- orthorhombic GeS [Pnma], two-dimensional crystal, 4L: DFT (LDA) electron affinity 3.79 eV [measured: GeS (Pnma): electron affinity = 4.11 eV (photoemission ionisation energy minus band gap)]
- ZnTe [F-43m], (110) surface, 15.0 Å film: r2SCAN+D3(BJ) electron affinity 3.18 eV [measured: ZnTe (cubic, F-43m): electron affinity = 3.5 eV]